Comparing methods with experiment: lattice constant a

hexagonal KLiSO4
- calculated, PBE: 5.204 Å
- calculated, r2SCAN: 5.109 Å
- experiment: 5.146 Å
- experiment: 5.142 Å (diffraction)
- experiment: 5.14 Å (H1_4)
- experiment: 5.13 Å (II, 298 K)

Mn3Ir (Pm-3m)
- calculated, PBEsol: 3.57 Å
- calculated, r2SCAN: 3.912 Å
- experiment: 3.794 Å (γ', ordered Cu3Au type)
- experiment: 3.778 Å (L12 ordered cubic)
- experiment: 3.82 Å (cubic, paramagnetic state)

SrVO2H (P4/mmm)
- calculated, r2SCAN: 3.946 Å
- calculated, HSE06: 3.935 Å
- experiment: 3.933 Å (powder)

K2NiPbN6O12 (Fm-3)
- calculated, r2SCAN: 10.53 Å
- calculated, HSE06: 10.68 Å
- experiment: 10.57 Å (J2_1 or related cubic structure)
- experiment: 10.578 Å (cubic, single crystal, X-ray diffraction)
- experiment: 10.55 Å
- experiment: 10.58 Å (cubic)

6H hexagonal perovskite Ba3SrTa2O9
- calculated, r2SCAN: 6.084 Å
- calculated, HSE06: 6.075 Å
- experiment: 6.078 Å (diffraction)

KBa4Bi3O (I4/mcm)
- calculated, PBE: 9.102 Å
- calculated, r2SCAN: 9.056 Å
- experiment: 8.968 Å (single crystal, single-crystal X-ray diffraction)
- experiment: 8.967 Å (293 K, diffraction)

hexagonal HgO
- calculated, PBEsol: 3.614 Å
- calculated, PBE+D3(BJ): 3.649 Å
- calculated, r2SCAN+D3(BJ): 3.588 Å
- calculated, r2SCAN+rVV10: 3.567 Å
- calculated, HSE06+D3: 3.674 Å
- experiment: 3.577 Å (trigonal)

Zn2GeO4 (R-3)
- calculated, r2SCAN: 14.25 Å
- calculated, PBE0: 14.29 Å
- calculated, RPBE: 14.61 Å
- calculated, AM05: 14.29 Å
- calculated, HSE06: 14.3 Å
- calculated, r2SCANh: 14.22 Å
- calculated, PBE: 14.45 Å
- calculated, r2SCAN+rVV10: 14.2 Å
- experiment: 14.19 Å (R-3)

YIr4B4 (P42/n)
- calculated, r2SCAN: 7.604 Å
- experiment: 7.547 Å (NdCo4B4 type, X-ray diffraction)

Cs2SnBr6 (Fm-3m)
- calculated, PBE: 11.25 Å
- experiment: 10.79 Å (J1_1 (K2PtCl6 type), diffraction)

SrZn5 (P6/mmm)
- calculated, PBEsol: 5.424 Å
- calculated, r2SCAN: 5.477 Å
- experiment: 5.549 Å (D2d)

Rb2LiGaF6 (R-3m)
- calculated, r2SCAN: 5.838 Å
- experiment: 5.86 Å (12L elpasolite, Cs2NaCrF6 type)
- experiment: 5.863 Å (diffraction)

Ta2B (I4/mcm)
- calculated, PBEsol: 5.755 Å
- calculated, r2SCAN: 5.79 Å
- experiment: 5.779 Å (CuAl2 type, composition also given as Ta2.4B)
- experiment: 5.778 Å (CuAl2 type, X-ray diffraction)
- experiment: 5.78 Å (CuAl2 type (C16))

double perovskite Cs2KAgF6
- calculated, PBEsol: 9.166 Å
- calculated, r2SCAN: 9.206 Å
- experiment: 9.175 Å (diffraction)

CaCd2Sb2 (P-3m1)
- calculated, r2SCAN: 4.681 Å
- calculated, PBEsol: 4.639 Å
- calculated, PBE: 4.723 Å
- experiment: 4.649 Å (diffraction)

Ba2IrScO6 (Fm-3m)
- calculated, PBEsol: 8.101 Å
- calculated, r2SCAN: 8.145 Å
- experiment: 8.135 Å (4 K, neutron powder diffraction)
- experiment: 8.139 Å (3 K, neutron powder diffraction)